DFT results

With PET-OMat-S (machine-learned potential), we obtain for orthorhombic intermetallic Sc2Zn4AlGa3 (space group #21) a bulk modulus of 78 GPa.
With TM, we obtain for tetragonal Rb5NaSOTe (space group #99) a calculated E_gap of 0.9 eV.
With PET-OMAD-S (machine-learned potential), we obtain for SrSn4Se5 (space group Immm) (-3% uniaxial strain along [010]) (remark: without LO-TO splitting) an ω_max(Γ) of 218 cm⁻¹.
Calculations on La2Sc3P4As (space group Imm2) (+0.8% biaxial strain in the (010) plane) with DFT-r2SCAN yield a longest As–X distance (X = first-shell neighbor) of 3.004 angstrom and a lattice strain perpendicular to the (010) planes of -0.331 %.
With DFT-r2SCAN, we obtain for tetragonal Y2PBi (space group #129) a density of 5.655 g/cc, a ⟨dNN⟩ of 2.776 angstrom, an a of 4.982 angstrom, a unit-cell parameter c of 9.886 angstrom and a mean P-site bond distance (CN = 5) of 2.676 angstrom.
Calculations on monoclinic lithium lanthanum yttrium telluride Li2LaYTe4 (space group #10) with DFT-PBEsol (remark: doubtful) yield a static dielectric constant κ of 21.
Measurements on Ba2ScTaO6 (Fm-3m) find a band gap of 4.66 eV (powder, diffuse reflectance). Calculations on double perovskite Ba2ScTaO6 (space group #225) with r2SCAN-L yield a calculated Eg (direct) of 3.290 eV.
With HSEsol, we obtain for monoclinic HfZrAu4Cu2Zn4 (space group #12) a DOS within ~0.4 eV of EF of 0.408 states/eV per atom.
With PET-OMat-S (machine-learned potential), we obtain for tetragonal intermetallic Mo2NbRu2Cu (space group #99) a bulk modulus of 210 GPa.
With DFT-PBEsol, we obtain for tetragonal intermetallic Ti4CuAl3 (space group #123) (remark: without LO-TO splitting) an ω_max(Γ) of 321 cm⁻¹.
Calculations on MnGaGe (space group P4/nmm) (-1.6% uniaxial strain along [100]) with DFT-HSE06 (remark: doubtful) yield an energy relative to the unstrained structure of 1.494 meV atom⁻¹ and a σ (uniaxial, tension positive) of -1.742 GPa.
With DFT-PBEsol, we obtain for monoclinic tantalum niobium arsenide TaNbAs2 (space group #7) an aggregate shear-wave velocity VS of 3.114 km s⁻¹ and a θD from the mean sound velocity of 400.4 K.
Calculations on trigonal MgZn7SSe7 (space group #156) with DFT-PBEsol yield a θD from the mean sound velocity of 269.2 K.
Calculations on tetragonal intermetallic CoPt7 (space group #139) with EAM (force field) yield a bulk modulus of 286 GPa.
With DFT-PBEsol, we obtain for Cr3N (space group P6322) an atomic volume of 10 Å3/atom.
Calculations on tetragonal lead indium nitride PbInN (space group #129) with optB86b-vdW yield an atomic volume of 20 Å3/atom.
With DFT-r2SCAN, we obtain for Y3Pd2Al (space group P4/mmm) a density of 6.309 g/cc, a ⟨dNN⟩ of 3.037 angstrom, an a of 3.513 angstrom, a unit-cell parameter c of 10.80 angstrom and a mean Al-site bond distance (CN = 14) of 3.319 angstrom.
Calculations on orthorhombic intermetallic AgAl7 (space group #47) with PET-OMAD-S (machine-learned potential) yield an atomic volume of 16 Å3/atom.
With DFT (LDA), we obtain for rhombohedral TaBS (space group #166) an atomic volume of 13 Å3/atom.
Calculations on Ta2PtGa3 (space group R-3m) with DFT-HSE06 (remark: without LO-TO splitting) yield an ω_max(Γ) of 349 cm⁻¹.
Calculations on Ir (space group R-3m) with MEAM (force field) yield an E − E_fcc of 26.68 meV atom⁻¹.
With DFT-PBEsol, we obtain for rhombohedral titanium niobium carbide Ti3NbC2 (space group #166) a DOS within ~0.4 eV of EF of 0.673 states/eV per atom, a Hill-averaged shear modulus GH of 53.67 GPa, a Young's modulus E in the Hill approximation of 145.1 GPa, a C11 of 332.5 GPa, a C12 of 103.5 GPa and a C13 of 87.81 GPa.
With SCAN+rVV10, we obtain for RuPdGa2 (space group Fm-3m) a formation energy of -0.5 eV atom⁻¹.
Calculations on tetragonal intermetallic TiNb2Mn3 (space group #123) (ε_[100] = +0.5%, uniaxial) with r2SCAN-L yield a DOS within ~0.2 eV of EF of 0.586 states/eV per atom, a spin polarization around the Fermi energy of -39.35 % and a highest spin magnetic moment among all atomic sites of 0.351 μ_B.
Calculations on KNaMg2As2 (space group P4mm) with PET-OMAD-S (machine-learned potential) yield a bulk modulus of 30 GPa.
Calculations on tetragonal ScB3N4 (space group #115) with PET-OMat-S (machine-learned potential) yield a lowest optical-branch frequency at the BZ center (negative for an imaginary mode) of 122.7 cm⁻¹.
Calculations on ZrTi4HfN6 (space group P3m1) with r2SCAN+SOC (remark: doubtful: it includes the strain energy of another functional's geometry) yield a formation energy of -1.9 eV atom⁻¹.
Calculations on tetragonal intermetallic LaHfRh2 (space group #123) with DFT (LDA) (remark: without LO-TO splitting) yield an ω_max(Γ) of 176 cm⁻¹.
With SCAN, we obtain for cubic Ba2ScAsS6 (space group #225) (remark: doubtful: it includes the strain energy of another functional's geometry) a formation energy of -1.4 eV atom⁻¹.
Calculations on tetragonal MgAg2GeSe4 (space group #121) with DFT-PBEsol yield an atomic volume of 25 Å3/atom.
With DFT (LDA), we obtain for tetragonal mercury scandium selenide HgSc2Se4 (space group #111) (remark: doubtful) an average electronic part of the relative permittivity of 8.162 and an orientationally averaged refractive index in the long-wavelength limit of 2.857.
Calculations on half-Heusler HfRhAs with PET-OMAD-S+D3(BJ) (machine-learned potential) (remark: without LO-TO splitting) yield an ω_max(Γ) of 214 cm⁻¹.